DFT results

[PBEsol] ordered Ge₀.₅Si₀.₅O₂ (space group Cmmm, #65), -1.6% axial strain in the [100] direction: a-axis length = 5.965 Å, b-axis lattice constant = 6.120 Å, unit-cell edge length c = 2.801 Å, volumetric mass density = 5.349 g/cm³, average nearest-neighbor distance = 1.795 Å, min. Si–1NN distance = 1.768 Å
[PBE+D3(BJ)] Mo3ReS8 (space group P-6m2): a-axis length = 3.147 Å, unit-cell edge length c = 23.99 Å, volumetric mass density = 5.897 g/cm³, average nearest-neighbor distance = 2.398 Å, min. S–1NN distance = 2.396 Å, longest S–X distance (X = first-shell neighbor) = 2.400 Å
[rev-vdW-DF2] PbGe₂SnTe₅ (space group P3m1, #156), (0001) in-plane biaxial strain of +3%: a-axis length = 4.402 Å, unit-cell edge length c = 16.52 Å, volumetric mass density = 6.642 g/cm³, average nearest-neighbor distance = 2.997 Å, min. Pb–1NN distance = 3.067 Å, longest Pb–X distance (X = first-shell neighbor) = 3.067 Å
[PBE] InGa₂P₃ (space group R3, #146): a-axis length = 6.909 Å, unit-cell edge length c = 19.72 Å, volumetric mass density = 4.243 g/cm³, average nearest-neighbor distance = 2.414 Å
[PBE] Zr₂Ge₂TeO (space group P4mm, #99): a-axis length = 3.537 Å, unit-cell edge length c = 9.078 Å, volumetric mass density = 6.892 g/cm³, average nearest-neighbor distance = 2.637 Å, min. Zr–1NN distance = 2.538 Å, longest Zr–X distance (X = first-shell neighbor) = 2.913 Å
[PBE+D3(BJ)] InGaSeTe (space group P3m1): a-axis length = 4.058 Å, unit-cell edge length c = 33.20 Å, volumetric mass density = 5.487 g/cm³, average nearest-neighbor distance = 2.645 Å
[PBE+D3(BJ)] In₂Ga₂SSe₃ (space group P3m1, #156), (0001) in-plane biaxial strain of +1%: a-axis length = 3.889 Å, unit-cell edge length c = 16.07 Å, volumetric mass density = 5.035 g/cm³, average nearest-neighbor distance = 2.550 Å, min. Se–1NN distance = 2.514 Å, longest Se–X distance (X = first-shell neighbor) = 2.627 Å
[PBE+D3(BJ)] ordered WS₁.₅Se₀.₅ (space group P3m1, #156): a-axis length = 3.184 Å, unit-cell edge length c = 24.58 Å, volumetric mass density = 8.352 g/cm³, average nearest-neighbor distance = 2.430 Å
[PBE+D3(BJ)] Cd₂GeZnO₄ (space group Amm2, #38), at 6 GPa: a-axis length = 4.190 Å, b-axis lattice constant = 6.942 Å, unit-cell edge length c = 6.691 Å, volumetric mass density = 7.284 g/cm³, average nearest-neighbor distance = 2.053 Å
[r²SCAN] Pd₂CuAl (space group P6̄m2, #187), at 4 GPa: a-axis length = 2.776 Å, unit-cell edge length c = 16.49 Å, volumetric mass density = 9.151 g/cm³, average nearest-neighbor distance = 2.535 Å
[PBEsol] Ba₄BiAsSb₂O₁₂ (space group I4/mmm, #139), +1% axial strain in the [001] direction: a-axis length = 5.891 Å, unit-cell edge length c = 17.07 Å, volumetric mass density = 7.112 g/cm³, average nearest-neighbor distance = 2.186 Å, min. Ba–1NN distance = 2.950 Å, longest Ba–X distance (X = first-shell neighbor) = 3.019 Å
[PBE] TaCr₅N₆ (space group P6̄m2, #187), at 12 GPa: a-axis length = 2.712 Å, unit-cell edge length c = 15.72 Å, volumetric mass density = 8.708 g/cm³, average nearest-neighbor distance = 2.027 Å, min. Cr–1NN distance = 2.011 Å, longest Cr–X distance (X = first-shell neighbor) = 2.023 Å
[PBEsol] Au₃Cu (space group Pm3̄m, #221): a-axis length = 3.996 Å, volumetric mass density = 17.03 g/cm³, average nearest-neighbor distance = 2.826 Å; vs observed: a = 4.088 Å (diffraction)
[r²SCAN] Ta₂WMoP₄ (space group Pmm2, #25), -1% axial strain in the [100] direction: a-axis length = 3.241 Å, b-axis lattice constant = 6.520 Å, unit-cell edge length c = 5.689 Å, volumetric mass density = 10.58 g/cm³, average nearest-neighbor distance = 2.475 Å, min. Mo–1NN distance = 2.462 Å
[r²SCAN] chalcopyrite MgSiN₂, (001) in-plane biaxial strain of -1.2%: a-axis length = 4.532 Å, unit-cell edge length c = 8.157 Å, volumetric mass density = 3.187 g/cm³, average nearest-neighbor distance = 1.830 Å, min. Si–1NN distance = 1.748 Å, longest Si–X distance (X = first-shell neighbor) = 1.748 Å; vs observed: unstrained MgSiN2 (Pna21): density = 3.12 g/cm³ (X-ray density, X-ray powder diffraction)
[PBE] Zr₅CoSb₉ (space group P4/n, #85): a-axis length = 8.905 Å, unit-cell edge length c = 8.784 Å
[PBE+U] LaNd₃Mn₄O₁₂ (space group Pm, #6): a-axis length = 5.500 Å, b-axis lattice constant = 7.676 Å, unit-cell edge length c = 5.936 Å, interaxial angle β in the conventional cell = 90.00 deg
[PBE] V₃S₄ (space group C2/m, #12), magnetic ordering: ferromagnetic: a-axis length = 12.63 Å, b-axis lattice constant = 3.254 Å, unit-cell edge length c = 5.866 Å, volumetric mass density = 4.282 g/cm³, average nearest-neighbor distance = 2.361 Å, interaxial angle β in the conventional cell = 115.3 deg; vs observed: V3S4 (C2/m): a = 12.638, b = 3.294, c = 5.878 Å (single crystal, single-crystal X-ray diffraction, on the paper's own axes)
[PBEsol] MnFeCo₄Ni₂ (space group P3m1, #156), (0001) in-plane biaxial strain of +1%: a-axis length = 2.478 Å, unit-cell edge length c = 15.86 Å, volumetric mass density = 9.133 g/cm³, average nearest-neighbor distance = 2.420 Å, min. Mn–1NN distance = 2.373 Å, longest Mn–X distance (X = first-shell neighbor) = 2.478 Å
[PBEsol] Ti₂AlSe₄ (space group Fd3̄m, #227), at 9 GPa: a-axis length = 10.25 Å, volumetric mass density = 5.415 g/cm³, average nearest-neighbor distance = 2.362 Å, average distance from the Se site to its first coordination shell = 2.301 Å
[PBEsol] Zr₂TiN₃ (space group P2₁/m, #11), (010) in-plane biaxial strain of -1%: a-axis length = 5.393 Å, b-axis lattice constant = 3.172 Å, unit-cell edge length c = 7.622 Å, volumetric mass density = 6.936 g/cm³, average nearest-neighbor distance = 2.164 Å, min. Ti–1NN distance = 2.115 Å
[PBEsol] ordered Mg₀.₄Zn₀.₆O (space group Imm2, #44), -4.5% axial strain in the [100] direction: a-axis length = 3.098 Å, b-axis lattice constant = 16.07 Å, unit-cell edge length c = 4.688 Å, volumetric mass density = 4.622 g/cm³, average nearest-neighbor distance = 1.960 Å, min. O–1NN distance = 1.950 Å
[PBEsol] NbN (space group Fm3̄m, #225): a-axis length = 4.371 Å, volumetric mass density = 8.501 g/cm³, average nearest-neighbor distance = 2.186 Å; vs observed: a = 4.388 Å (fcc), density = 8.4 g/cm³ (NaCl type)
[r²SCAN] Cs5Cd2As3 (space group I4/mmm): a-axis length = 5.308 Å, unit-cell edge length c = 25.88 Å, volumetric mass density = 5.074 g/cm³, average nearest-neighbor distance = 3.378 Å
[r²SCAN] Ti2SiGeO8 (space group Imm2), -3% biaxial strain in the (001) plane: a-axis length = 6.065 Å, b-axis lattice constant = 6.105 Å, unit-cell edge length c = 5.925 Å, volumetric mass density = 4.911 g/cm³, average nearest-neighbor distance = 1.815 Å, min. Ge–1NN distance = 1.850 Å
[PBE] Ge5Si7 (space group P3m1): a-axis length = 3.952 Å, unit-cell edge length c = 19.36 Å, volumetric mass density = 3.550 g/cm³, average nearest-neighbor distance = 2.403 Å
[PBEsol] InGa₂AlAs₄ (space group Pm, #6), +0.8% axial strain in the [010] direction: a-axis length = 5.735 Å, b-axis lattice constant = 4.112 Å, unit-cell edge length c = 8.177 Å, volumetric mass density = 5.002 g/cm³, average nearest-neighbor distance = 2.474 Å, min. As–1NN distance = 2.444 Å
[PBE] NdLaCo10 (space group Pmmm), -0.5% biaxial strain in the (100) plane: a-axis length = 3.991 Å, b-axis lattice constant = 4.937 Å, unit-cell edge length c = 8.637 Å, volumetric mass density = 8.514 g/cm³, average nearest-neighbor distance = 2.509 Å, min. La–1NN distance = 2.887 Å
[r²SCAN] Hf2N2O (space group C2/c): a-axis length = 9.515 Å, b-axis lattice constant = 5.384 Å, unit-cell edge length c = 5.714 Å, volumetric mass density = 10.77 g/cm³, average nearest-neighbor distance = 2.077 Å, interaxial angle β in the conventional cell = 122.3 deg
[PBE] MgGeO3 (space group C2/m), +0.75% uniaxial strain along [100]: a-axis length = 12.97 Å, b-axis lattice constant = 3.062 Å, unit-cell edge length c = 5.836 Å, volumetric mass density = 4.238 g/cm³, average nearest-neighbor distance = 1.820 Å, min. Ge–1NN distance = 1.733 Å; vs observed: unstrained MgGeO3 (ilmenite, R-3): density = 4.97 g/cm³
[PBE+D3(BJ)] Zn2PCl (space group P3m1): a-axis length = 3.960 Å, unit-cell edge length c = 6.513 Å, volumetric mass density = 3.701 g/cm³, average nearest-neighbor distance = 2.340 Å, min. Cl–1NN distance = 2.554 Å, longest Cl–X distance (X = first-shell neighbor) = 2.554 Å
[PBEsol] MgMn₄S₆ (space group R3̄, #148), (0001) in-plane biaxial strain of -1.2%: a-axis length = 5.812 Å, unit-cell edge length c = 16.96 Å, volumetric mass density = 4.383 g/cm³, average nearest-neighbor distance = 2.354 Å, min. S–1NN distance = 2.338 Å, longest S–X distance (X = first-shell neighbor) = 2.476 Å